Calculations on cobalt(II) telluride (P63/mmc) with r2SCAN yield a V/N of 17.2 Å³ per atom. Calculations on wurtzite cadmium sulfide (P63mc) with rSCAN yield a V/N of 25.4 Å³ per atom. Experimentally, it has a volume of 25.12 Å³/atom (diffraction).